Simulation summary

Compound  Space group  System  Functional  Remark  Result  experiment
Ti₃C₂  P6₃/mmc  at p = 8 GPa  DFT-r2SCAN  -  theoretical band gap 0.00 eV  -
Co₃Pt₂Si₁₀  R3̄m  -  PET-OMat-S (machine-learned potential)  -  shear modulus (Hill average) 46.34 GPa; Young's modulus (Hill average) 125.4 GPa; elastic constant C11 215.4 GPa; elastic constant C12 101.9 GPa; elastic constant C13 103.7 GPa; elastic constant C33 227.4 GPa  -
Ca4P2O  I4/mmm  +2.25% biaxial strain in the (110) plane, other dimensions held  DFT (LDA)  -  lowest optical phonon at the zone centre (negative if imaginary) 87.80 cm⁻¹; mean electronic relative permittivity 7.984; long-wavelength refractive index (mean over directions) 2.826  -
AgC₁₂  P6/mmm  -  vdW-DF-cx  doubtful: it relaxed to a cell whose proportions differ from the given one's by over 8%  volume 10.6 Å³/atom  -
Ge₂ZrTiO₆  Fm3̄m  -  MACE-MPA-0 (machine-learned potential)  without LO-TO splitting  highest zone-center phonon 837 cm-1  -
rock-salt scandium nitride  Fm3̄m  (001) plane strained biaxially by +1.2%  LAK  -  energy relative to the unstrained cell 2.805 meV/atom; mean in-plane stress, positive in tension 4.595 GPa  -
Bi5SbSe4Te5  Cm  -2.4% biaxial strain in the (001) plane  SevenNet-l3i5+D3(BJ) (machine-learned potential)  -  volume 30.4 Å³/atom  -
AlGa₅N₆  P31m  -2% axial strain in the [112̄0] direction  PET-OMat-S (machine-learned potential)  -  energy relative to the unstrained cell 4.199 meV/atom; uniaxial stress, positive in tension -5.851 GPa  -
Y3ScCu4  Im-3m  -  DFT-r2SCAN  -  volume 19.8 Å³/atom  -
SnSe (tin selenide)  -  isolated sheet  HSE06@PBE  -  theoretical smallest direct gap 1.085 eV  -
cubic SrZrO3  Pm-3m  -  GW (G0W0@LDA)  -  theoretical smallest direct gap 5.472 eV  -
AlCr₃B₄  Pmmm  +3% axial strain in the [010] direction  DFT-PBEsol  -  volume 8.7 Å³/atom  unstrained AlCr3B4 (Pmmm): volume 8.83 Å³/atom (diffraction)
KScZr2O6  Amm2  -  MACE-MPA-0 (machine-learned potential)  -  formation energy -3.14 eV/atom  -
Ga₂NiLi  Fm3̄m  -  DFT-PBE  -  density 6.517 g/cm³; mean distance to the nearest neighbour 2.570 Å; lattice constant a 5.935 Å; mean distance from the Ni site to its 8 nearest neighbours 2.570 Å  -
TaHfC₂  P2/m  +3.6% axial strain in the [100] direction  vdW-DF  -  density of states within about 0.4 eV of the Fermi level 0.273 states/eV per atom; energy relative to the unstrained cell 21.47 meV/atom; uniaxial stress, positive in tension 15.27 GPa  -
NbBiSr₂O₆  Amm2  -  SevenNet-0 (machine-learned potential)  without LO-TO splitting  highest zone-center phonon 800 cm-1  -
GaInTe₂  R3̄m  -  DFT-PBE  -  lattice constant a 4.297 Å; lattice constant c 21.20 Å; density 6.464 g/cm³; mean distance to the nearest neighbour 3.025 Å  -
Cd₅SeTe₄  R3m  -  Stillinger-Weber (force field)  -  shear modulus (Hill average) 21.52 GPa; Young's modulus (Hill average) 55.63 GPa; elastic constant C11 75.50 GPa; elastic constant C12 30.56 GPa; elastic constant C13 27.70 GPa; elastic constant C33 78.59 GPa  -
AlInZnO₄  Imma  -  GLLB-SC  -  electron effective mass 0.32 m_e  -
InNi₂Ti  Fm3̄m  (001) plane strained biaxially by -0.75%  DFT (LDA)  -  volume 13.4 Å³/atom  -
TiWNiCu  P4mm  -  PET-OMat-S (machine-learned potential)  -  lowest optical phonon at the zone centre (negative if imaginary) 144.4 cm⁻¹  -
Ga₉Ni₂Nd₃  Immm  -  DFT-PBE  -  volume 18.8 Å³/atom  -
BaCO₃ (barium carbonate)  R3m  -  DFT-HSE06  -  theoretical band gap 6.14 eV  -
LaO  Fm-3m  on the lattice of NdO  DFT-PBEsol  -  density of states within about 0.2 eV of the Fermi level 0.476 states/eV per atom; mean Fermi velocity 7.279 10⁵ m/s  -